crystal	space group	system	functional	volume [A^3/atom]	lab value
PbInRh4La4	C2/m	-	DFT (r2SCAN)	23.8	-
HgTeSe2	C2/m	-	optB88-vdW	28.6	-
Bi3SbSeTe5	R3m	at 1 GPa	GFN1-xTB (tight binding)	28.8	-
Zn2Cd5Se7	R3m	+1% biaxial strain in the (0001) plane	hybrid DFT (HSE06)	27.6	-
AlPd3	I4/mmm	-	vdW-DF	15.7	-
Pt3SeS5	R3	-	r2SCAN+D3(BJ)	19.0	-
C9H3BCl4F2N2	P-1	at 3 GPa	PET-OMAD-S+D3(BJ) (machine-learned potential)	11.2	C9H3BCl4F2N2 (P-1) at ambient pressure: volume = 13.74 Å³/atom (90 K, diffraction)
VOBr3	Aem2	-	vdW-DF3-opt1	29.4	-
ZnCu2Si2	C2/m	-	DFT (r2SCAN)	14.6	-
Al5TaTi4	P4/mmm	+1.6% biaxial strain in the (001) plane	EAM (force field)	17.6	-
ZnSr3O4	Pm-3m	-	MACE-MPA-0 (machine-learned potential)	16.0	-
AuPt2Ni2Sc	Imm2	-	r2SCAN+rVV10	14.8	-